Calculated properties

With PBE, we obtain for the (010) surface of HfZr2CN2 [Imm2] (4.6 Å film) a density of states within about 0.2 eV of the Fermi level of 0.511 states/eV per atom. With PBE, we obtain for the ordered PtGe0.5Si0.5 (100) surface [Pmma] (film thickness 9.9 Å) a density of states within about 0.2 eV of the Fermi level of 0.186 states/eV per atom. Calculations on a (010)-oriented film of ordered Zr0.5Ti0.5Si (around 14 Å in thickness, indices relative to the ordered structure's axes, outermost Zr exchanged for Ta) with PBEsol yield a density of states within about 0.2 eV of the Fermi level of 0.569 states/eV per atom. Calculations on the N(O) defect (site 1 of 5) in ordered Mg0.2Zn0.8O [Cm] (1/15 substitution) with PBEsol yield a net spin moment of the cell of 1 μB and a largest spin moment on one atom of 0.149 μB. Calculations on La3YAl4O12 [Im-3m] with MACE-MPA-0+D3(BJ) (machine-learned potential) (remark: doubtful: the cell and its end members may not have kept one structure) yield an energy of mixing from LaAlO3 and YAlO3 in the Pm-3m structure of 2.420 meV/atom. With SevenNet-l3i5 (machine-learned potential), we obtain for Ti2S3O [Amm2] (remark: doubtful: the cell and its end members may not have kept one structure) an energy of mixing from TiO2 and TiS2 in the P42/mnm structure of 59.93 meV/atom. Calculations on In4GaP5 [R3m] with PBE yield a hole mass (harmonic mean over directions) of 0.127 m_e. Calculations on Zn3Cd2HgS6 [Pm] with MACE-MPA-0+D3(BJ) (machine-learned potential) yield a bulk modulus of 68 GPa. Calculations on ordered In0.6Al0.4P [Cm] with PBEsol yield a volume of 23.3 Å³/atom. Calculations on a two-dimensional crystal of ordered ThSe0.5S2.5 [Pm] (2 monolayers) with r2SCAN+D3(BJ) (remark: doubtful) yield an electron affinity of 4.48 eV. With PBE, we obtain for Zn5SSe4 [R3m] a calculated smallest direct gap of 1.191 eV. When ZnS0.2Se0.8 (P63mc) is measured, the band gap is 2.84 eV (nanostructure, UV-vis absorption edge). With PBEsol, we obtain for the Ta(Si) (q = 0) defect (next to 5 Si, 2 Ta and 3 W) in TaWSi4 [Cmmm] (supercell of 36 atoms) a density of states within about 0.4 eV of the Fermi level of 0.286 states/eV per atom.